Calculated properties

crystal	space group	system	method	remark	result	expt.
CdHgO2(11-20) surface	R-3m	film 3.5 angstroms in thickness	r²SCAN	-	calculated band gap 1.8 eV	-
GaAl3As2Sb2	P3m1	-	HSE	-	calculated band gap 0.4 eV	-
MgTi4N5(001) surface	Immm	film 7.5 angstroms in thickness	HSE	-	work function 3.2 eV	-
Mo6NiRh	Pm-3	-	LDA	-	volume 14 Å³ per atom	-
Ca3SiO4Br2	P-1	(010) surface, 14.6 Å film	GAM	-	ionization potential 5.8 eV	-
MgCdHg2Te4	R3m	-	HSE	-	calculated widest gap near the Fermi level 0.707 eV; calculated gap between filled and empty levels 0.707 eV	-
Nb4Mo3Ru2	P-3m1	-	r²SCAN	-	density of states within about 0.2 eV of the Fermi level 0.627 states/eV per atom	-
Co5CuAl6(010) surface	Cmmm	film 6.1 angstroms in thickness	vdW-DF2	-	work function 4.9 eV	-
ScCu9In2	C2/m	neutral interstitial H atom, 36-atom cell, μi = μi(pure element)	HSE	doubtful: it includes the strain energy of another functional's geometry	defect formation energy 0.1 eV	-
InAl3Te4	P63mc	-	r2SCAN+D3(BJ)	-	lattice constant a 4.131 Å; lattice constant c 35.01 Å	-
SrCa7	Fm-3m	substitutional Y impurity at the Sr site, 1/4 substitution	r2SCAN+SOC	-	substitution energy 0.4 eV	-
C15 NbCr2	-	substitutional Zr impurity at the Cr site, 1/16 substitution	r²SCAN	-	density of states within about 0.4 eV of the Fermi level 0.914 states/eV per atom	-
Pt2Cu5Ge(100) surface	Pbam	film 5.2 angstroms in thickness	r²SCAN	-	work function 4.6 eV	-
Ag(311) surface	-	film 4.9 angstroms in thickness	r²SCAN	-	surface energy 1.0 J/m²	Ag (Fm-3m): mean surface energy = 1.13 J/m² (solid-vapor interface)
Co2Pt2Ni5	C2/m	-	r²SCAN	-	energy of formation -0.1 eV per atom	-
Ti2CoPd	P4/mmm	substitutional Ta impurity at the Ti site, 1/16 substitution	GGA-PBEsol	-	substitution energy 0.5 eV	-
cubic BaTiO3	Pm-3m	-	HSE	-	volume 13 Å³ per atom	volume = 12.87 Å³/atom (diffraction)
Cd5SSe3Te	Cm	neutral Se vacancy (site 2 of 3), 30-atom cell, from the pure elements	r²SCAN	-	defect formation energy 3.1 eV	-
L12 AuCu3	Pm-3m	substitutional Re impurity at the Au site, 1/8 substitution	rMS-RPBEl	-	density of states within about 0.4 eV of the Fermi level 0.377 states/eV per atom	-
double perovskite In2MnNiO6(010) surface	-	film 10.6 angstroms in thickness	r²SCAN	-	electron affinity 4.9 eV	-
AgAlO2	P63/mmc	substitutional Pd impurity at the Al site, 1/8 substitution	r²SCAN	-	net spin moment of the cell 1 μB; largest spin moment on one atom 0.624 μB	-
Pd3AuSn(001) surface	C2/c	film 9.2 angstroms in thickness	r2SCAN+SOC	doubtful: it includes the strain energy of another functional's geometry	surface energy 1.1 J/m²	-
VW3(110) surface	Fm-3m	film 6.6 angstroms in thickness	WC	-	work function 4.9 eV	-
Mg4Zn3	P63/m	-	optB88-vdW	-	density of states within about 0.4 eV of the Fermi level 0.306 states/eV per atom	-